Computed values

vacancy-ordered double perovskite Cs2PtCl6 (Fm-3m, #225), -0.5% uniaxial strain along [111]; WC; electron band mass: 0.88 m₀
Br6 K2 Se1 (Fm-3m, #225), +1% uniaxial strain along [110]; DFT (PBE) (remark: doubtful); electron band mass: 0.40 m₀
Cl1 Li1 O2 S2 (Imm2, #44); PBEsol+D3(BJ); electron band mass: 2.15 m₀
GaAl2As3 (Imm2), at 6 GPa; DFT (PBEsol) (remark: doubtful); electron band mass: 0.31 m₀
Br1 Ga1 S1, nanosheet, on the lattice of CrSBr; PW91; electron band mass: 0.64 m₀
Al1 N3 Sc2 (Immm, #71); DFT (PBE) (remark: doubtful); electron band mass: 0.31 m₀
In1 O7 Sc1 Si2 (C2, #5), +2% biaxial strain in the (010) plane; DFT (PBEsol); electron band mass: 0.51 m₀
Ge3 Se4 Sn1 (Pm, #6), +3% biaxial strain in the (001) plane; GLLB-SC; electron band mass: 0.31 m₀
In1 N2 Y1 (R-3m, #166); DFT (PBE); electron band mass: 0.18 m₀
wolframite-type ScNbO4, +1% biaxial strain in the (001) plane; r2SCAN meta-GGA; electron band mass: 1.71 m₀
Ag1 Cl2 Li1 (R-3m, #166); r2SCAN meta-GGA; electron band mass: 0.41 m₀
SBr (Aea2); DFT-LDA (remark: doubtful: it relaxed to a cell whose proportions differ from the given one's by over 8%); electron band mass: 1.49 m₀
Al3 Ga1 N4 (Pm, #6), -3% uniaxial strain along [100], other dimensions held; PBE+D3(BJ); electron band mass: 0.29 m₀
As2 Mg1 O8 Si1 (Amm2, #38); DFT (PBEsol); electron band mass: 0.39 m₀
Hg1 Se2 Te2 Zn3 (Pmm2, #25), +1.5% uniaxial strain along [100]; WC; electron band mass: 0.04 m₀
Cl3 Cs1 Tl1 (Fm-3m, #225), -1% biaxial strain in the (001) plane; DFT (PBEsol); electron band mass: 0.24 m₀
monoclinic LiYO2, -2.4% uniaxial strain along [010]; DFT (PBEsol); electron band mass: 0.48 m₀
Ge2 Hf1 O6 Ti1 (I4mm, #107), at 6 GPa; r2SCAN meta-GGA; electron band mass: 0.41 m₀
Ba1 O6 Sr1 Ti2 (P4mm, #99); DFT (PBEsol); electron band mass: 0.58 m₀
Ga1 In1 Te4 Zn1 (C2, #5); DFT (PBEsol) (remark: doubtful: it relaxed to a cell whose proportions differ from the given one's by over 8%); electron band mass: 0.09 m₀
Cu2 O1 (Pn-3m, #224); DFT-LDA; electron band mass: 0.92 m₀; vs expt.: electron mass 0.99 m_e (cuprite)
Ag3IBr2 (P-3m1); GFN1-xTB (tight binding); electron band mass: 0.49 m₀
In1 N2 Sc1 (Cm, #8); DFT (PBE) (remark: doubtful); electron band mass: 0.34 m₀
O4 Si1 Sn1 (P2, #3), +2.4% biaxial strain in the (010) plane; r2SCAN meta-GGA; electron band mass: 0.49 m₀
O6 Pb2 Sn1 Ti1 (P4mm, #99); r2SCAN meta-GGA; electron band mass: 0.46 m₀
Ge1 O8 Si3 (Cmmm, #65); DFT (PBEsol); electron band mass: 0.42 m₀
zinc-blende SiGe (F-43m, #216); DFT (PBEsol); electron band mass: 0.26 m₀
O6 Sr2 Ti1 Zr1 (P4/mmm, #123); TPSS (remark: doubtful); electron band mass: 0.69 m₀
N8 Si5 Zr1 (Pm, #6); DFT (PBEsol); electron band mass: 1.08 m₀
Al1 Ga2 N3 (P3m1, #156), +3% uniaxial strain along [11-20], other dimensions held; DFT (PBE); electron band mass: 0.20 m₀
Cu1 Ga1 O4 Si1 (Cc, #9), -0.5% biaxial strain in the (001) plane; r2SCAN meta-GGA; electron band mass: 1.06 m₀
baddeleyite-type NbNO, +3% biaxial strain in the (001) plane; DFT (PBEsol) (remark: doubtful); electron band mass: 1.27 m₀